formula  symmetry  system  theory  remark  result  experimental value
CsLuScF7  Amm2  -  PBEsol  without LO-TO splitting  highest zone-center phonon frequency 506 cm⁻¹  -
Hf3Te2Se  R32, #155  -  optB88-vdW  without LO-TO splitting  highest zone-center phonon frequency 193 cm⁻¹  -
Hf4SeS  P-6m2, #187  -  PET-MAD-S 1.6 (machine-learned potential)  -  volume 20.1 Å³ per atom  -
MoBr6  P-31m, #162  at a pressure of 4.5 GPa  LDA  -  lowest optical phonon at the zone centre (negative if imaginary) 63.38 cm⁻¹  -
rhombohedral KIO3  -  -  LDA  -  volume 16.1 Å³ per atom  KIO3 (P1): volume = 17.78 Å³/atom (diffraction)
Ag2Sr2AsPO8  Amm2, #38  +2% strain along [010], no Poisson relaxation  DD-RSH-CAM  -  computed smallest direct gap 6.242 eV  -
H6O2ICl  R3m, #160  -  HSE06+D3  without LO-TO splitting  highest zone-center phonon frequency 3097 cm⁻¹  -
AlTiO3  R-3, #148  +0.5% biaxial strain parallel to (0001)  MACE-MPA-0 (machine-learned potential)  -  energy relative to the unstrained cell 0.588 meV/atom; mean in-plane stress, positive in tension 1.928 GPa  -